DFT results

r2SCAN meta-GGA run on Ti4TaV3C4 in R3m, No. 160 finished: lattice parameter a = 5.970 Å, lattice constant c = 14.45 Å
r2SCAN meta-GGA run on MgCu2SnSe4 in Pmn21, No. 31 finished: lattice parameter a = 8.171 Å, unit-cell parameter b = 7.024 Å, lattice constant c = 6.702 Å, density = 5.060 g/cc, ⟨dNN⟩ = 2.457 Å, minimum interatomic distance = 2.414 Å; vs experiment: MgCu2SnSe4 (tetragonal, I-42m): density = 5.188 g/cm³ (directly measured density)
DFT (PBEsol) run on Y2Ir3Rh in R-3m, No. 166 finished: lattice parameter a = 5.290 Å, lattice constant c = 12.95 Å, density = 13.61 g/cc, ⟨dNN⟩ = 2.795 Å, mean nearest-neighbour (NN) distance of iridium for a coordination number of 6 = 2.645 Å
r2SCAN meta-GGA run on SrMgPt2Sn in I-4m2, No. 119 finished: lattice parameter a = 4.361 Å, lattice constant c = 11.68 Å, density = 9.279 g/cc, ⟨dNN⟩ = 2.812 Å, minimum interatomic distance = 2.648 Å
r2SCAN meta-GGA run on Ta3Mo4Cr in P4/mmm, Co substituting for Cr, 1 in 4 finished: lattice parameter a = 3.174 Å, lattice constant c = 12.65 Å, mean distance between the dopant and its 8 nearest neighbours = 2.676 Å, per-atom volume change ΔV/V0 = 0.081 %
DFT (PBEsol) run on L12 Ni3In finished: lattice parameter a = 3.683 Å; vs experiment: a = 3.75 Å (powder)
r2SCAN meta-GGA run on SrGa4O7 in Pmn21, No. 31 finished: lattice parameter a = 13.11 Å, unit-cell parameter b = 5.219 Å, lattice constant c = 4.960 Å
r2SCAN meta-GGA run on La5Sn3I in P63/mcm, No. 193, Te dopant on an I site, 1/4 substitution finished: lattice parameter a = 9.782 Å, lattice constant c = 7.197 Å, mean distance between the dopant and its 8 nearest neighbours = 3.285 Å, per-atom volume change ΔV/V0 = 0.333 %